MnCo2Ga8 (No. 65)
functional: r²SCAN
incompressibility: 91 GPa

HfO2 (P21/m), no spin
functional: r²SCAN
atomic volume: 11.6 Å3/atom
experiment: HfO2 (P21/c): volume 11.53 Å³/atom (diffraction)

Fe3TiO6 (No. 8)
functional: r2SCAN+U
volumetric mass density: 4.56 g/cm³
ΔE vs. competing phases: 116 meV/atom

Cu2SiS3 (No. 44)
functional: r²SCAN
volumetric mass density: 3.99 g/cm³
ΔE vs. competing phases: 17 meV/atom
cohesive energy: 4.09 eV/atom
experiment: Cu2SiS3 (wurtzite, P63mc): density 3.81 g/cm³ (high-temperature modification)

CoAlB (No. 59)
functional: r²SCAN
volumetric mass density: 5.63 g/cm³
ΔE vs. competing phases: 85 meV/atom
cohesive energy: 5.11 eV/atom
N(E_F): 0.43 per eV per atom

BiRh2O6 (No. 58), (110) facet
functional: r²SCAN
work function φ: 6.30 eV

YCo4Ga8 (I4/mmm)
functional: r²SCAN
atomic volume: 14.2 Å3/atom

dinickel boride (Ni2B) (No. 64)
functional: r²SCAN
heat of formation: -0.23 eV/atom
experiment: Ni2B (tetragonal, I4/mcm): formation enthalpy -63.8 kJ/mol (298 K)

LiCo3C (No. 221)
functional: r²SCAN
atomic volume: 10.6 Å3/atom

NaPF6 (Fm-3m)
functional: r²SCAN
shear modulus: 11 GPa
Young's modulus: 29 GPa

Er2CrFe2Ge5 (No. 72)
functional: r²SCAN
remark: 4f moments left out
maximum local magnetic moment: 2.94 μ_B
μ_0M_s: 0.00 T
absolute value of the spin polarization at E_F: 0.00 %
energy change from FM to the most stable non-FM ordering: -122 meV per magnetic atom

CuAu5Se3 (P1)
functional: r2SCAN+rVV10
volumetric mass density: 11.44 g/cm³
ΔE vs. competing phases: 24 meV/atom
cohesive energy: 3.54 eV/atom
N(E_F): 0.29 per eV per atom

Y6O8(O2) (No. 12)
functional: r²SCAN
atomic volume: 13.4 Å3/atom

YRuVO6 (No. 13)
functional: r²SCAN
heat of formation: -2.52 eV/atom

LaHfNbO5 (No. 55)
functional: r²SCAN
heat of formation: -3.33 eV/atom

Zr3O (No. 180)
functional: PBEsol
calculated E_g: 0.00 eV

La3Au5Si2 (No. 63)
functional: r²SCAN
calculated E_g: 0.00 eV

CaPtH6 (No. 216)
functional: r²SCAN
atomic volume: 11.2 Å3/atom

BaLaMnF7 (Pc)
functional: r2SCAN+U
remark: the magnetic order is undecided
maximum local magnetic moment: 4.26 μ_B
μ_0M_s: 0.40 T
energy change from FM to the most stable non-FM ordering: 0.0 meV per magnetic atom

Ti2Ru2Si (No. 194)
functional: r²SCAN
net spin moment: 0.00 μ_B/atom

ScMgNi5 (R3m), compare: mixture
functional: BEEF-vdW
formation energy calculated with the BEEF-vdW functional: -0.345 eV/atom
Bayesian error estimate for the energy of formation (BEEF-vdW): 0.074 eV/atom
ensemble spread of the energy of decomposition into competing phases: 10 meV/atom
ensemble fraction with E < E(competing-phase mixture): 15 %

Sc3ZrN (Cm)
functional: r²SCAN
remark: the magnetic order is undecided
maximum local magnetic moment: 0.48 μ_B
μ_0M_s: 0.12 T
absolute value of the spin polarization at E_F: 16 %
energy change from FM to the most stable non-FM ordering: 0.0 meV per magnetic atom

ScV2Ge (No. 63)
functional: r²SCAN
maximum local magnetic moment: 1.57 μ_B

Lu3CuO5 (No. 157)
functional: r²SCAN
volumetric mass density: 8.58 g/cm³
ΔE vs. competing phases: 94 meV/atom
cohesive energy: 6.66 eV/atom